compound & space group & case & measured & method & remark & result \\
\hline
Al$_4$InP$_4$As & R3m & - & - & optB86b-vdW & - & directionally averaged hole effective mass (harmonic mean) 0.342 m_e \\
Pb$_5$Se$_4$Te & C2/m & +1.5% uniaxial strain along [001] & - & r2SCAN+rVV10 & - & calculated E$_g$ (direct) 0.731 eV \\
Mg3Zn3Se5Te & P3m1 & - & - & DFT-HSE06 & - & V/N 26 A^3/atom \\
NbTa$_2$Se$_6$H$_3$ & Cm & - & - & SevenNet-0+D3(BJ) (machine-learned potential) & - & G$_H$ 16.45 GPa; Young's modulus (Voigt–Reuss–Hill average) 45.92 GPa; maximum zone-centre vibrational frequency of the computational cell 1180 cm⁻¹; energy of mixing ΔE$_{mix}$ (reference states: TaSe$_2$H and NbSe$_2$H, both in space group R3m) -4.923 meV per atom; Poisson's ratio (Voigt–Reuss–Hill average) 0.396 \\
TiNiGe & Pnma & -1.5% biaxial strain in the (001) plane & - & AM05 & - & V/N 13 A^3/atom \\
Cd2SeTe & Pmn21 & - & - & DFT (LDA) & doubtful: it includes the strain energy of another functional's geometry & formation energy per atom -0.4 eV/atom \\
Sn$_5$Si$_3$ & Amm2 & - & - & DFT-HSE06 & - & formation energy per atom 0.2 eV/atom \\
ZnCa$_2$Ba & P4/mmm & - & - & MACE-MPA-0 (machine-learned potential) & - & G$_H$ 11.37 GPa; Young's modulus (Voigt–Reuss–Hill average) 28.44 GPa; single-crystal elastic constant C11 40.72 GPa; single-crystal elastic constant C12 6.05 GPa; single-crystal elastic constant C13 11.33 GPa; single-crystal elastic constant C33 32.28 GPa \\
SiGe3 & R3m & +3% biaxial strain in the (0001) plane & - & DFT-HSE06 & - & V/N 23 A^3/atom \\
TlRbS$_2$ & P$\bar{6}$m2 & - & - & PBEsol+D3(BJ) & - & m$_e$* 0.33 m_e \\
GaSnNaF$_6$ & P3 & - & - & DFT-HSE06 & doubtful & m$_e$* 0.74 m_e \\
2H-MoTe$_2$ & P6$_3$/mmc & +0.5% uniaxial strain along [11-20] & unstrained MoTe2 (P63/mmc): volume = 24.96 Å³/atom (diffraction) & rev-vdW-DF2 & - & V/N 26 A^3/atom \\
Cu$_3$Co$_6$NbTa$_2$ & Immm & - & - & DFT-r2SCAN & - & density of states within about 0.4 eV of the Fermi energy 0.465 states/eV per atom; G$_H$ 73.80 GPa; Young's modulus (Voigt–Reuss–Hill average) 200.6 GPa; maximum zone-centre vibrational frequency of the computational cell 269.1 cm⁻¹; energy of mixing ΔE$_{mix}$ (reference states: NbCo$_2$Cu and TaCo$_2$Cu, both in space group Fm$\bar{3}$m) 0.204 meV per atom; Poisson's ratio (Voigt–Reuss–Hill average) 0.359 \\
La$_2$CSe & P6$_3$/mmc & - & - & DFT-PBEsol & - & formation energy per atom -1.0 eV/atom \\
TiZrSe$_2$Te$_2$ & P3m1 & -0.5% uniaxial strain along [11-20] & - & rVV10 & - & density of states within about 0.2 eV of the Fermi energy 0.364 states/eV per atom; E$_{strained}$ − E$_{unstrained}$ 0.128 meV per atom; uniaxial normal stress (compression negative) -0.337 GPa \\
PbCa$_3$S$_4$ & P4/mmm & at 2 GPa & - & DFT-r2SCAN & - & V/N 23 A^3/atom \\